Computed values

crystal	symmetry	system	functional	result	lab value
ZrB12	Fm-3m, No. 225	+2.4% biaxial strain parallel to (111)	CHGNet 0.3.0 (machine-learned potential)	volume 8.0 Å^3/atom	unstrained ZrB12 (Fm-3m): volume 7.81 Å³/atom (140 K, diffraction)
CsKGe2Sb2	P3m1	-	DFT (PBEsol)	E_f -0.25 eV/atom	-
C4H5N3O5	P-1	-	SevenNet-0+D3(BJ) (machine-learned potential)	volume 10.1 Å^3/atom	volume 9.84 Å³/atom (170 K, diffraction)
Ga3Al3As2Sb4	P3m1, No. 156	-	DFT (r2SCAN)	G_VRH 33.85 GPa; VRH Young's modulus 85.00 GPa; elastic constant C11 104.9 GPa; elastic constant C12 37.73 GPa; elastic constant C13 26.24 GPa; elastic constant C33 132.2 GPa	-